Calculated properties

Calculations on double perovskite Sr2ZnWO6 (P21/c) with r2SCAN yield a volume per atom of 12.5 Å³/atom. As measured, Sr2ZnWO6 (P21/c) has a volume of 12.52 Å³/atom (diffraction).

Calculations on BaAu2Ga5 (Immm) with r2SCAN yield a volume per atom of 20.8 Å³/atom.

With r2SCAN, we obtain for CeHTe (P-6m2) a volume per atom of 22.2 Å³/atom.

With r2SCAN, we obtain for Yb5Ge3 (P63/mcm) a volume per atom of 25.8 Å³/atom. As measured, it has a volume of 24.80 Å³/atom (diffraction).

Calculations on AgS2 (Cc) with r2SCAN yield a volume per atom of 21.7 Å³/atom.

Calculations on HfZrCTe (P-6m2) with r2SCAN yield a volume per atom of 17.9 Å³/atom.

Calculations on Fe5Ga (Cmmm) with r2SCAN yield a volume per atom of 12.1 Å³/atom.

With r²SCAN+rVV10, we obtain for Tl3CuO2 (Pnnm) a volume per atom of 21.4 Å³/atom.

Calculations on ZrVSi (I4/mmm) with r2SCAN yield a volume per atom of 16.5 Å³/atom. Experimentally, ZrVSi (P4/nmm) has a volume of 16.41 Å³/atom (diffraction).

With r2SCAN, we obtain for CuS2 (C2/m) a volume per atom of 16.7 Å³/atom. Measurements on CuS2 (P21) find a volume of 15.50 Å³/atom (293 K, diffraction).

With r²SCAN+rVV10, we obtain for SbOF (Pnma) a volume per atom of 14.4 Å³/atom. In experiments on it, the volume is 16.62 Å³/atom (diffraction).

Calculations on Li2CaPbF8 (I-4) with r2SCAN yield a volume per atom of 11.7 Å³/atom.

With r²SCAN+rVV10, we obtain for NaTl2YBr6 (P21/c) a volume per atom of 32.1 Å³/atom.

With r²SCAN+rVV10, we obtain for C12H15ClN2OS (P-1) a volume per atom of 9.9 Å³/atom.

Calculations on Rh3Sb (P63/mmc) with r2SCAN yield a volume per atom of 15.2 Å³/atom.

Calculations on Gd2W4O15 (P-1) with r2SCAN yield a volume per atom of 14.9 Å³/atom.

With r2SCAN, we obtain for SrRhPdSnSb (P4/nmm) a volume per atom of 22.7 Å³/atom.

With r2SCAN, we obtain for Y3Mg3Cu2Ag (P-62m) a volume per atom of 22.1 Å³/atom.

With r2SCAN, we obtain for Y3In11 (Immm) a volume per atom of 25.9 Å³/atom.

With r²SCAN+rVV10, we obtain for Ca2YbTe3 (P-3m1) a volume per atom of 31.4 Å³/atom.

With r2SCAN, we obtain for SrRh2GeSi (P4/nmm) a volume per atom of 18.1 Å³/atom.

With r2SCAN, we obtain for La5Ni4 (C2/m) a volume per atom of 24.7 Å³/atom.

Calculations on Cr3B4 (Immm) with r2SCAN yield a volume per atom of 8.2 Å³/atom. When it is measured, the volume is 8.20 Å³/atom (diffraction).

With r2SCAN, we obtain for Cr3Mn (Immm) a volume per atom of 13.6 Å³/atom.

With r²SCAN+rVV10, we obtain for C10H14Cu2I2N4Se2 (P21/c) a volume per atom of 11.7 Å³/atom. Measurements on it find a volume of 12.27 Å³/atom (298 K, diffraction).

Calculations on Y3NiGe3 (C2/m) with r2SCAN yield a volume per atom of 20.6 Å³/atom.

Calculations on C18H15ISn (P-1) with r²SCAN+rVV10 yield a volume per atom of 11.5 Å³/atom.

With r2SCAN, we obtain for CaPtGa6 (P4/mmm) a volume per atom of 18.8 Å³/atom.

With r2SCAN, we obtain for δ-U2Ti a volume per atom of 18.1 Å³/atom.

With r2SCAN, we obtain for Y4Ag2ZnAl (R-3m) a volume per atom of 23.7 Å³/atom.

Calculations on CaAg2SiS4 (I222) with r2SCAN yield a volume per atom of 21.2 Å³/atom.

With r²SCAN+U, we obtain for Ba2NpHfO6 (C2/m) a volume per atom of 15.8 Å³/atom.